Simulation summary

[AM05] In2Zr9Sc [P4/mmm], neutral antisite zirconium on the indium sublattice, 24 atoms/cell: density of states N(E) averaged over approximately E_F ± 0.4 eV = 1.279 states/eV per atom
[r2SCAN+SOC] PtSc3C [Imma], neutral scandium vacancy (13-fold site), 30-atom cell, μ_i = μ_i(pure element) (remark: doubtful: it includes the strain energy of another functional's geometry): formation energy = 3.73 eV
[r²SCAN] In5Al [Fmmm], Ge substituting for Al, 1 in 4: density of states N(E) averaged over approximately E_F ± 0.4 eV = 0.417 states/eV per atom
[HSE] MoCs2OF5 [I4mm]: maximum local spin moment = 0.534 μB
[PBE0] WMoS4 [R3m], Al substituting for Mo (site 2 of 2), 16.7% Al (remark: doubtful: the moment doesn't fit the electron count, so bands are partly filled on this k-mesh): calculated highest occupied to lowest unoccupied eigenvalue gap = 0.000 eV, M_tot per cell = 0.778 μB, maximum local spin moment = 0.201 μB
[SevenNet-0 (machine-learned potential)] Pt2W3Cr3 [R32]: transverse elastic wave velocity in the polycrystal = 1.811 km/s, Debye temperature derived from elastic moduli = 250.3 K
[GGA-PBEsol] GaAgLa4 [P4/mcc], neutral lanthanum vacancy, 24-atom cell, μ_i = μ_i(pure element): formation energy = 1.79 eV
[GGA-PBEsol] GaMo2C MAX phase [P63/mmc], gold replacing molybdenum, 1 out of 16: ΔE_sub = 1.99 eV
[rev-vdW-DF2] HfSeH2 [R-3m] (remark: doubtful: it includes the strain energy of another functional's geometry): heat of formation = -0.79 eV/atom
[rev-vdW-DF2] ordered PtTe0.125Se0.875 [R3m]: heat of formation = -0.27 eV/atom
[optB88-vdW] CuBC4N4 [P-43m], chlorine replacing copper, 1 out of 4 (remark: doubtful: it includes the strain energy of another functional's geometry): ΔE_sub = 3.08 eV
[GW (G0W0@r2SCAN)] Sr2TiO3F2 [P4/nmm], V substituting for Ti, 25% V: calculated widest DOS gap near the Fermi level E_F = 2.429 eV, calculated highest occupied to lowest unoccupied eigenvalue gap = 2.429 eV; vs experiment: undoped Sr2TiO3F2 (P4/nmm): band gap = 3.36 eV (powder, 295 K, diffuse reflectance)
[r2SCAN+D3(BJ)] GaCl [C2/m], 2D slab, 3 ML: EA = 3.94 eV
[GGA-PBEsol] ZrCoSi [P21/m]: heat of formation = -0.90 eV/atom
[r²SCAN] Pt3RuLa2As4 [P-4m2], neutral arsenic vacancy (site 3 of 3), 30 atoms/cell: density of states N(E) averaged over approximately E_F ± 0.4 eV = 0.511 states/eV per atom
[r2SCAN+rVV10] (001)-oriented InPd2 surface [Pnma], 12.4 Å thick (remark: doubtful: it includes the strain energy of another functional's geometry): surface energy γ = 1.62 J m-2